1. RaCu2O2 in I41/amd: r²SCAN formation energy per atom -1.42 eV per atom
2. NdZrH4 in P4/mmm: r²SCAN mass density 5.94 g cm⁻³, energy above the lowest-energy combination of other phases 29 meV per atom, density of states at the Fermi level 0.18 per eV per atom
3. Li2B2S5 in Cmcm, start: r²SCAN: G₀W₀@r2SCAN minimum over k of Ec(k) − Ev(k) in r2SCAN-based G0W0 4.41 eV, Eg,dir − Eg (G0W0 on r2SCAN) 0.07 eV
4. FeB-type YCu in Pnma: r2SCAN+rVV10 K0 74 GPa; vs measured: YCu (Pm-3m): bulk modulus 70.5 GPa (single crystal, from single-crystal elastic constants)
5. CaY4Hg2Te2 in Cmce: r2SCAN+rVV10, with independent particles film extinction coefficient at 193 nm 1.93, film n at 193 nm 1.57
6. CaVO2 in R-3m: r2SCAN with the gap of HSE06, with independent particles film extinction coefficient at 193 nm 0.31, film n at 193 nm 1.88
7. Bi12RuO20 in I23: r²SCAN calculated VBM–CBM gap 1.12 eV
8. Li2PtO2 in Immm: HSE06+D3 calculated VBM–CBM gap 3.67 eV